At the DFT-r2SCAN level, Se(Ge) in tetragonal MgGeP2 (I-42d) (25% Se-doped) shows a calculated largest eigenvalue gap in the neighborhood of the Fermi level of 0.326 eV and a calculated HOMO-LUMO energy gap ΔEHL of 0.326 eV. In experiments on undoped MgGeP2 (sphalerite, F-43m), the band gap is 2.0 eV. According to Hartree-Fock, neutral Hg(Zn) (site 2 of 2) in tetragonal Hg3Zn4S7 (I-4m2) (28-site supercell) has a calculated largest eigenvalue gap in the neighborhood of the Fermi level of 8.058 eV and a calculated HOMO-LUMO energy gap ΔEHL of 8.058 eV. At the r²SCANh level, rhombohedral NaHS (R3m) shows a calculated largest eigenvalue gap in the neighborhood of the Fermi level of 4.573 eV and a calculated HOMO-LUMO energy gap ΔEHL of 4.573 eV. At the r²SCAN+SOC level, Se(S) (next to 1 Ge) in orthorhombic Ag2GeS3 (Cmc21) (on 1 of 24 sublattice sites) shows a calculated largest eigenvalue gap in the neighborhood of the Fermi level of 0.894 eV and a calculated HOMO-LUMO energy gap ΔEHL of 0.894 eV. In the lab, undoped Ag2GeS3 (Cmc21) shows a band gap of 1.98 eV (optical absorption edge). According to SCAN0, orthorhombic SrLu2O4 (Cmcm) has a calculated largest eigenvalue gap in the neighborhood of the Fermi level of 5.741 eV and a calculated HOMO-LUMO energy gap ΔEHL of 5.741 eV. At the rVV10 level, neutral v(Se) (site 3 of 4) in rhombohedral ordered W0.5Mo0.5Se2 (R3m) (24-site supercell) shows a calculated largest eigenvalue gap in the neighborhood of the Fermi level of 0.212 eV and a calculated HOMO-LUMO energy gap ΔEHL of 0.212 eV. Experimentally, W0.5Mo0.5Se2 (monolayer, P63/mmc) has an optical gap of 1.57 eV (monolayer, 300 K, photoluminescence). At the evGW@r²SCAN level, Nb(Ta) in cubic K4Ta3BiO12 (Im-3m) (on 1 of 6 sublattice sites) shows a calculated largest eigenvalue gap in the neighborhood of the Fermi level of 2.661 eV and a calculated HOMO-LUMO energy gap ΔEHL of 2.661 eV. According to DFT-HSE06, Ge(C) (next to 2 Si and 2 Ti) in tetragonal Ti2Si3C5 (I-4m2) (on 1 of 25 sublattice sites) has a calculated largest eigenvalue gap in the neighborhood of the Fermi level of 0.925 eV and a calculated HOMO-LUMO energy gap ΔEHL of 0.925 eV. According to DD-RSH-CAM, orthorhombic GeO2 (Pna21) has a calculated largest eigenvalue gap in the neighborhood of the Fermi level of 8.490 eV and a calculated HOMO-LUMO energy gap ΔEHL of 8.490 eV. In the lab, GeO2 (rutile, P42/mnm) shows a band gap of 4.68 eV (10 K, optical absorption). According to GAM, neutral Te(i) in triclinic ordered GaTe0.375Se0.125S0.5 (P1) (32-site supercell) has a calculated largest eigenvalue gap in the neighborhood of the Fermi level of 0.684 eV and a calculated HOMO-LUMO energy gap ΔEHL of 0.684 eV. At the PBE0 level, zircon ScVO4 shows a calculated largest eigenvalue gap in the neighborhood of the Fermi level of 5.015 eV and a calculated HOMO-LUMO energy gap ΔEHL of 5.015 eV. In experiments on it, the optical gap is 3.49 eV (77 K, lowest band of the luminescence excitation spectrum). At the HISS+SOC level, neutral Ga(In) in orthorhombic ordered In0.5Ga0.5P0.5Sb0.5 (I212121) (32-site supercell) shows a calculated largest eigenvalue gap in the neighborhood of the Fermi level of 1.132 eV and a calculated HOMO-LUMO energy gap ΔEHL of 1.132 eV. According to GW (G₀W₀@r²SCAN), Sn(Si) (site 1 of 7) in 21R-SiC (3.57% Sn-doped) has a calculated largest eigenvalue gap in the neighborhood of the Fermi level of 2.501 eV and a calculated HOMO-LUMO energy gap ΔEHL of 2.501 eV. As measured, undoped SiC (21R, R3m) has a band gap of 2.86 eV (exciton energy gap, at 4.2 or 6 K). At the GW (G₀W₀@PBEsol) level, neutral Br(Cl) in trigonal Cs3ClBr2 (P-3m1) (24-site supercell) shows a calculated largest eigenvalue gap in the neighborhood of the Fermi level of 6.725 eV and a calculated HOMO-LUMO energy gap ΔEHL of 6.725 eV. At the DFT-HSE06 level, Al(Si) in trigonal Ge5Si (P31m) (on 1 of 6 sublattice sites) shows a calculated largest eigenvalue gap in the neighborhood of the Fermi level of 0.462 eV and a calculated HOMO-LUMO energy gap ΔEHL of 0.000 eV. At the DFT-HSE06 level, Bi substituting for In in CuAu-ordered CuInS2 (P-4m2) (1 in 8) shows a calculated largest eigenvalue gap in the neighborhood of the Fermi level of 1.558 eV and a calculated HOMO-LUMO energy gap ΔEHL of 1.558 eV. Experiment gives undoped CuInS2 (chalcopyrite, I-42d) a band gap of 1.53 eV (300 K). According to DFT (LDA), vanadium at the Ga position in GaN (on 1 of 24 sublattice sites) has a calculated largest eigenvalue gap in the neighborhood of the Fermi level of 2.031 eV and a calculated HOMO-LUMO energy gap ΔEHL of 0.000 eV. In the lab, undoped GaN (wurtzite, P63mc) shows a band gap of 3.4 eV (optical). At the DFT-r2SCAN level, a neutral Hg vacancy (site 1 of 4) in BeHg2Te3 (P3m1) (36-atom cell) (remark: doubtful: the moment doesn't fit the electron count, so bands are partly filled on this k-mesh) shows a calculated largest eigenvalue gap in the neighborhood of the Fermi level of 0.247 eV and a calculated HOMO-LUMO energy gap ΔEHL of 0.000 eV. According to DFT (LDA), neutral v(Sr) in orthorhombic SrTe2 (Pnma) (24-site supercell) has a calculated largest eigenvalue gap in the neighborhood of the Fermi level of 0.625 eV and a calculated HOMO-LUMO energy gap ΔEHL of 0.000 eV. At the ωB97X level, neutral Se(i) in orthorhombic ordered PbS0.625Se0.375 (Pmm2) (32-site supercell) shows a calculated largest eigenvalue gap in the neighborhood of the Fermi level of 4.858 eV and a calculated HOMO-LUMO energy gap ΔEHL of 4.858 eV. At the DFT-HSE06 level, cubic ordered LiCl0.75Br0.25 (Pm-3m) shows a calculated largest eigenvalue gap in the neighborhood of the Fermi level of 7.416 eV and a calculated HOMO-LUMO energy gap ΔEHL of 7.416 eV. According to DFT-HSE06, Cl substituting for O (site 2 of 4) in TeSO4 (Cc) (1 in 16) has a calculated largest eigenvalue gap in the neighborhood of the Fermi level of 2.233 eV, a calculated HOMO-LUMO energy gap ΔEHL of 2.233 eV, a total spin magnetic moment of the cell of 1 μB and a highest spin magnetic moment among all atomic sites of 0.187 μB. At the r²SCAN0 level, neutral Ag(Bi) in orthorhombic Cs4Ag2PBi (Amm2) (32-site supercell) shows a calculated largest eigenvalue gap in the neighborhood of the Fermi level of 1.622 eV and a calculated HOMO-LUMO energy gap ΔEHL of 1.622 eV. At the DFT-HSE06 level, Zr substituting for Cu in delafossite CuGaO2 (R-3m) (14.3% Zr) shows a calculated largest eigenvalue gap in the neighborhood of the Fermi level of 0.975 eV, a calculated HOMO-LUMO energy gap ΔEHL of 0.201 eV and a total spin magnetic moment of the cell of 3 μB. Experimentally, undoped CuGaO2 (R-3m) has a band gap of 2.55 eV (powder, optical absorption).